Computed values

Q: What does r2SCAN+rVV10 give for Pb₃BaO₄ (I4mm) (uniaxially strained by -0.75% along [100])?
A: The strain energy is 0.297 meV per atom and the uniaxial normal stress (compression negative) is -0.649 GPa.

Task: estimate the DFT (r2SCAN) result for AgPdNi₃ (C2/c) (remark: without LO-TO splitting).
Answer: top zone-centre optical mode 263 cm-1

Q: What does PET-OMat-S+D3(BJ) (machine-learned potential) give for Zn₄BeSe₅ (I4̄)?
A: The bulk modulus B_0 is 66 GPa.

Q: What does DFT (r2SCAN) give for Ru₉MoNb₂ (P3̄m1)?
A: The cell volume per atom is 14.3 Å³/atom.

In the lab, MgO (periclase, Fm-3m) shows a refractive index of 1.735 (at 589 nm). In the lab, MgO (rocksalt, Fm-3m) shows an electronic permittivity of 2.95 (single crystal, 295 K, infrared reflectance).
Q: What does SOGGA give for MgO (P42/mnm)?
A: The lowest optical-branch frequency at the BZ center (negative for an imaginary mode) is 101.4 cm-1, the mean high-frequency relative permittivity is 2.984, the orientationally averaged refractive index in the long-wavelength limit is 1.727 and the refractive index difference n_e − n_o is -0.019.

Q: What does HISS give for ZrScN₂ (P4/mmm) (uniaxially strained by -0.5% along [110])?
A: The cell volume per atom is 11.5 Å³/atom.

Q: What does HISS give for CdSc4Zr (P4/mmm)?
A: The cell volume per atom is 24.1 Å³/atom.

Task: estimate the DFT-LDA result for SnVTi₂ (P4/mmm).
Answer: density of states N(E) averaged over approximately E_F ± 0.2 eV 0.856 states/eV per atom and mean magnitude of the group velocity on the Fermi surface 2.822 10⁵ m/s

Task: estimate the DFT (r2SCAN) result for Zr₃BN (R32) (in the Zr₃CN lattice).
Answer: density of states N(E) averaged over approximately E_F ± 0.2 eV 0.502 states/eV per atom

Task: estimate the hybrid DFT (HSE06) result for Li₃SbSe₂S₂ (Fmm2).
Answer: average bond length from Se to its 4 closest atoms 2.538 Å

Task: estimate the WC result for NaGeO6I (P312).
Answer: formation enthalpy -0.97 eV atom⁻¹

Task: estimate the SOGGA result for Ag₃Ti₂ (C2/m).
Answer: formation enthalpy 0.08 eV atom⁻¹

Task: estimate the SCAN+rVV10 result for SnNi₂In (P4/mmm) (in the PdNi₂Sn lattice).
Answer: density of states N(E) averaged over approximately E_F ± 0.2 eV 0.398 states/eV per atom, mean magnitude of the group velocity on the Fermi surface 6.521 10⁵ m/s and maximum site-projected spin moment 0.000 μB

Task: estimate the SevenNet-0 (machine-learned potential) result for TaZrBa₂O₆ (Fm3̄m).
Answer: polycrystalline longitudinal sound velocity 5.864 km s⁻¹, transverse acoustic velocity v_T in polycrystalline form 3.180 km s⁻¹ and Debye temperature derived from elastic moduli 430.5 K

Q: What does GW (G0W0@HSE06) give for ZnMgSSe (Pmm2)?
A: The computed minimum direct band gap is 3.917 eV.

Task: estimate the r2SCAN+SOC result for Zn₃Au₂CuPd₆ (Cmmm).
Answer: density of states N(E) averaged over approximately E_F ± 0.4 eV 0.264 states/eV per atom

Task: estimate the DFT (PBEsol) result for AgLaSb (P6̄m2).
Answer: bulk modulus B_0 74 GPa

Task: estimate the PBEsol+SOC result for GdLiO2 (R-3m).
Answer: hole effective mass (harmonic mean over directions) 1.343 m_e, maximum site-projected spin moment 6.729 μB and maximum absolute m_orb over all atomic sites 0.019 μB

Q: What does DFT (PBEsol) give for Al₂GaFe₃ (P4/mmm) (ε_biax = -3.6% in the (001) plane, all other strains zero)?
A: The density of states N(E) averaged over approximately E_F ± 0.2 eV is 1.021 states/eV per atom, the spin polarization ratio near the Fermi energy is -65.82 %, the maximum site-projected spin moment is 0.714 μB, the strain energy is 43.82 meV per atom and the average in-plane stress (σ_xx + σ_yy)/2 (tensile > 0) is -18.52 GPa.

Q: What does SG4 give for KGeAs (R3m)?
A: The cell volume per atom is 26.8 Å³/atom.

Task: estimate the hybrid DFT (HSE06) result for Zr₄Hf (Immm) (-2% (010) biaxial strain).
Answer: density of states N(E) averaged over approximately E_F ± 0.2 eV 0.596 states/eV per atom, strain energy 12.95 meV per atom and average in-plane stress (σ_xx + σ_yy)/2 (tensile > 0) -4.565 GPa

Task: estimate the BEEF-vdW result for BaPAs (P2₁/m).
Answer: cell volume per atom 28.3 Å³/atom

Experimentally, Ag2Ca (Imma) has a volume of 23.05 Å³/atom (diffraction).
Task: estimate the r2SCAN+D3(BJ)-ATM result for Ag₂Ca (Imma).
Answer: cell volume per atom 22.7 Å³/atom

Q: What does r2SCAN+SOC give for Ga₇P₄As₃ (R3m)?
A: The computed minimum direct band gap is 1.469 eV.